PBEsol gives the Ba-Sr-Ca compound BaSr2Ca3 in No. 123 a cell volume per atom of 46.9 A^3/atom. HSE06 gives Hg-site Pb in cinnabar-type HgSe in No. 154 (1 out of 12) a calculated max. energy gap near E_F of 1.185 eV and a calculated gap between the highest occupied and lowest unoccupied levels of 1.185 eV. In experiments on undoped HgSe (F-43m), the band gap is 0.0 eV (zero-gap material). r2SCAN predicts that a (0 0 1) slab of Sc-Au compound ScAu3 in No. 59 (thickness t = 5.0 Å) (remark: doubtful) has a DOS within ~0.2 eV of E_F of 0.478 states/eV per atom. LDA gives the (110) surface of CrN in I4/m (15.9 Å film) an electron work function of 5.08 eV. r²SCAN+D3(BJ)-ATM predicts that InAg2MgF7 weberite has a calculated max. energy gap near E_F of 1.854 eV and a calculated gap between the highest occupied and lowest unoccupied levels of 1.854 eV. HSE12 predicts that the (010) surface of BaZnO2 in Pna21 (3.7 Å film) has an ionization energy of 4.70 eV. HISS+SOC gives a (0 1 0) slab of ordered Cs0.75Na0.25Te in No. 71 (thickness t = 9.7 Å) (remark: doubtful: it includes the strain energy of another functional's geometry) a surface energy σ of 0.35 J/m². LDA predicts that As-site Ge in lanthanum indium arsenide La5In2As in No. 140 (1 out of 4) (remark: doubtful: it includes the strain energy of another functional's geometry) has an energy of substitution of 0.99 eV. r2SCAN predicts that Ca3Ag2Ge4 in C2/m (remark: doubtful: the k-mesh, or the interpolation on it, may be too coarse) has a DOS within ~0.4 eV of E_F of 0.344 states/eV per atom. r²SCAN+D3(BJ) gives ordered Bi2S1.5Te1.5 in No. 8 a lattice parameter a of 7.264 Å, a b lattice parameter of 4.194 Å and a c of 19.98 Å. B3LYP gives ordered Ga0.75Al0.25N in No. 25 a calculated max. energy gap near E_F of 4.019 eV and a calculated gap between the highest occupied and lowest unoccupied levels of 4.019 eV. As measured, Ga0.75Al0.25N (alloy) has an optical gap of 4.2 eV (film, nanostructure, 10 K, approximate absorption edge, waveguide layer in GaN quantum dot heterostructure, photoluminescence excitation). PBEsol+DMFT gives Zn-site vanadium in ilmenite-type TiZnO3 (dopant: V, 7.14%) a largest long-lived d-shell local moment in the paramagnetic state of 2.901 μB and a highest instantaneous on-site magnetic moment of the d electrons of 3.004 μB. r²SCAN+SOC gives Zr substituting for Y in Y2Pt3Cu in P63/mmc (1 in 12) (remark: doubtful: it includes the strain energy of another functional's geometry) an energy of substitution of 0.87 eV. PET-OMat-S (machine-learned potential) gives a neutral missing Ru atom in ruthenium iodide RuI3 in No. 162 (supercell size: 24 atoms, chemical potential limit: I-rich) (remark: doubtful: it includes the strain energy of another functional's geometry) a formation enthalpy of -0.13 eV. r2SCAN gives Mn-site Zn in calcium manganese nickel oxide Ca3MnNiO6 in No. 167 (1 out of 4) (remark: not the ground state) a total spin magnetic moment of the cell of 19 μB and a highest spin moment of any atom of 2.581 μB. PET-MAD-S 1.6 (machine-learned potential) gives the Cu-Pd-Au-Sn compound Cu2Pd4AuSn in No. 38 a formation energy per atom of -0.26 eV/atom. SOGGA gives a (1 0 0) slab of tetragonal Heusler SnRh2Fe (thickness t = 4.1 Å) an electron work function of 4.60 eV. r2SCAN predicts that the cobalt aluminum oxide CoAlO4 in No. 65 has a v_L (polycrystal) of 9.088 km/s, a shear sound speed (polycrystalline) of 5.003 km/s and an elastic-constant Debye temperature T_D of 802.6 K. EAM (force field) gives the Ni-Pt-Al compound Ni7PtAl4 in No. 6 (remark: doubtful: it relaxed to a cell whose proportions differ from the given one's by over 8%) a shear sound speed (polycrystalline) of 2.024 km/s and an elastic-constant Debye temperature T_D of 289.7 K. r2SCAN predicts that a (10-10) slab of titanium copper telluride Ti6CuTe2 in No. 189 (thickness t = 6.1 Å) has a surface energy σ of 1.33 J/m². HSE06 predicts that the strontium tantalum oxide Sr5Ta4O15 in No. 164 has a calculated band gap E_g of 4.51 eV. Experiment gives it a band gap of 4.75 eV (hexagonal, powder). PBEsol gives Al-site Ga in Ti-Cu-Al compound Ti3Cu4Al2 in No. 164 (1 out of 8) a DOS within ~0.4 eV of E_F of 0.609 states/eV per atom, a spin polarization around the Fermi energy of 12.77 %, a total spin magnetic moment of the cell of 5.015 μB and a highest spin moment of any atom of 0.528 μB. HSE06 gives a neutral missing La atom (site 1 of 3) in lanthanum indium oxide La3InO3 in No. 12 (supercell size: 28 atoms) (remark: doubtful) a DOS within ~0.4 eV of E_F of 0.268 states/eV per atom. HSE06 gives B-site Ga (3-fold site) in tantalum manganese boride TaMn2B4 in No. 71 (1 out of 20) a DOS within ~0.4 eV of E_F of 0.207 states/eV per atom, a spin polarization around the Fermi energy of 6.17 %, a total spin magnetic moment of the cell of 26.54 μB and a highest spin moment of any atom of 2.908 μB. LMBJ gives F substituting for O (next to 2 Ca and 4 Sr) in SrCaO2 in P4/mmm (1 in 16) (remark: doubtful: the moment doesn't fit the electron count, so bands are partly filled on this k-mesh) a total spin magnetic moment of the cell of 0.778 μB and a highest spin moment of any atom of 0.044 μB. PBEsol predicts that the titanium nickel platinum germanide Ti4NiPt3Ge4 in No. 215 has a cell volume per atom of 16.6 A^3/atom. SOGGA predicts that ilmenite-type NbLiO3 has a calculated max. energy gap near E_F of 3.959 eV and a calculated gap between the highest occupied and lowest unoccupied levels of 3.959 eV. In the lab, NbLiO3 (R3c) shows a band gap of 4.19 eV (ultraviolet reflectivity). r²SCAN+D3(BJ) gives body-centered tetragonal Ga a cell volume per atom of 17.4 A^3/atom. As measured, Ga (Cmcm) has a volume of 18.68 Å³/atom (257 K, diffraction). PET-OMat-S (machine-learned potential) gives a neutral missing Ni atom in NiIrGe2Si2 in No. 166 (24-atom cell, μ_i = μ_i(pure element)) a formation enthalpy of 1.89 eV. r²SCAN+D3(BJ)-ATM predicts that Cd-site Au in SnCdNaKS4 in No. 82 (1 out of 4) has an energy of substitution of 1.97 eV. r²SCAN+rVV10 gives Ni substituting for Al (site 2 of 3) in GaAl5P6 in R3 (1 in 20) a total spin magnetic moment of the cell of 3 μB and a highest spin moment of any atom of 1.308 μB. HSE06+D3(BJ) predicts that Hf-site Ta in hafnium zirconium sulfide HfZr2S6 in No. 148 (1 out of 4) (remark: doubtful: it includes the strain energy of another functional's geometry) has an energy of substitution of 2.53 eV.